First-principles data

Within r²SCAN, perovskite thallium manganese fluoride (lattice fixed to that of KMnF3) is found to have a shear modulus (Hill average) of 32.33 GPa, a Young's modulus (Hill average) of 86.86 GPa, an elastic constant C11 of 151.5 GPa, an elastic constant C12 of 62.69 GPa, an elastic constant C44 of 26.09 GPa and a largest spin moment on one atom of 4.618 μB. In the lab, unstrained TlMnF3 (Pm-3m) shows an ordered moment of 4.9 μB (for Mn, neutron powder diffraction). KHgBr3 (R-3c) was studied in PBE+D4 (remark: doubtful: the gap is so narrow that the bands may be inverted), where its hole mass (harmonic mean over directions) equals 0.654 m_e. Within PBEsol+D3(BJ), wurtzite boron nitride is found to have a hole mass (harmonic mean over directions) of 0.691 m_e. LiCu4PAs2 (P4/mmm, #123) was studied in PBEsol, where its formation energy equals 0.01 eV/atom.